DFT-LDA predicts that cubic TiS2 in Fd-3m (-1.5% biaxial strain in the (110) plane) has a cell volume per atom of 17.5 Å^3/atom. When unstrained TiS2 (C2/m) is measured, the volume is 39.12 Å³/atom (diffraction).

DFT-LDA gives trigonal BaSi2 (under 2 GPa) a cell volume per atom of 23.2 Å^3/atom. Experiment gives BaSi2 (P-3m1) at ambient pressure a volume of 25.20 Å³/atom (diffraction).

DFT (PBEsol) predicts that AgGaTe2 in I-42d ((110)-plane biaxial strain: -1.5%) has a cell volume per atom of 29.3 Å^3/atom. As measured, unstrained AgGaTe2 (I-42d) has a volume of 29.51 Å³/atom (diffraction).

PET-OMat-S+D3(BJ) (machine-learned potential) predicts that AlGaSnI6 in R3 (+0.5% uniaxial strain along [1-100]) has a cell volume per atom of 39.7 Å^3/atom.

PET-OMAD-S (machine-learned potential) predicts that TiPtAl5 in P4/mmm has a cell volume per atom of 16.2 Å^3/atom.

rev-vdW-DF2 predicts that NaCaAt3 in P63/mmc (at 3 GPa) has a cell volume per atom of 39.8 Å^3/atom.

HSE06 hybrid DFT predicts that TiRu2 in Fd-3m has a cell volume per atom of 14.8 Å^3/atom.

mBEEF gives SrPt3Al2 in P6/mmm a cell volume per atom of 17.8 Å^3/atom. As measured, SrPt3Al2 (P6/mmm) has a volume of 18.02 Å³/atom (293 K, diffraction).

EAM (force field) predicts that Ti4MoPd in P4/mmm has a cell volume per atom of 17.0 Å^3/atom.

DFT (PBEsol) predicts that MnAl2S2Se2 in P1 has a cell volume per atom of 22.5 Å^3/atom.

DFT (PBEsol) predicts that Na2Pd3O4 in Immm (-2% uniaxial strain along [001]) has a cell volume per atom of 12.0 Å^3/atom.

r2SCAN+D3(BJ) predicts that NaO2Cl in C2/c (-0.5% uniaxial strain along [001]) has a cell volume per atom of 14.2 Å^3/atom.

r2SCAN+rVV10 gives COTe in R3m a cell volume per atom of 26.3 Å^3/atom.

AM05 predicts that FeMo2Mn in F-43m has a cell volume per atom of 13.1 Å^3/atom.

r2SCAN+D3(BJ)-ATM gives ordered CdSe0.5S0.5 in P-4m2 (1/1 superlattice) a cell volume per atom of 26.7 Å^3/atom.

AM05 predicts that ordered Mg0.2Cd0.8Te in I-4m2 ((001)-plane biaxial strain: -1%) has a cell volume per atom of 34.8 Å^3/atom.

DFT-LDA gives orthorhombic MgSiN2 in Pna2_1 ((100)-plane biaxial strain: +1.5%) a cell volume per atom of 10.6 Å^3/atom.

PET-OMAD-S (machine-learned potential) predicts that Ru2CuAl in Pmmm has a cell volume per atom of 12.8 Å^3/atom.

AM05 gives Pt2Si in P-62m a cell volume per atom of 14.3 Å^3/atom. Experiment gives Pt2Si (I4/mmm) a volume of 15.49 Å³/atom (diffraction).

PET-OMAD-S (machine-learned potential) gives Zr2MoRh in Fm-3m a cell volume per atom of 17.4 Å^3/atom.

HSE06 hybrid DFT predicts that La4Ga2O in I4/mmm has a cell volume per atom of 27.9 Å^3/atom.

PET-OMAD-S (machine-learned potential) gives Ag2LiAsTeSe3 in P1 a cell volume per atom of 24.5 Å^3/atom.

optB86b-vdW predicts that Tl2Te in P-3m1 has a cell volume per atom of 35.0 Å^3/atom. As measured, Tl2Te (C2/c) has a volume of 32.68 Å³/atom (293 K, diffraction).

HISS+SOC predicts that KNaHgF6 in P312 has a cell volume per atom of 18.1 Å^3/atom.

r2SCAN+D3(BJ) predicts that Cu4ZrS4 in I-42m ((110)-plane biaxial strain: -1.6%) has a cell volume per atom of 17.6 Å^3/atom.

r2SCAN meta-GGA predicts that YHOSe in P2_1/m has a cell volume per atom of 16.8 Å^3/atom.

PET-OMat-S (machine-learned potential) predicts that TaMoW6 in Cmmm has a cell volume per atom of 16.3 Å^3/atom.

optB88-vdW gives Cu2HOCl in P4mm a cell volume per atom of 13.2 Å^3/atom.

SG4 gives TiTaAl2 in P2/m a cell volume per atom of 16.6 Å^3/atom.

MACE-MPA-0 (machine-learned potential) predicts that ScInZr2N4 in Cmmm has a cell volume per atom of 12.2 Å^3/atom.

DFT (PBEsol) gives Hg3Se2Te in C222 a cell volume per atom of 30.6 Å^3/atom.

SCAN gives VTaSi in P4/nmm a cell volume per atom of 15.2 Å^3/atom.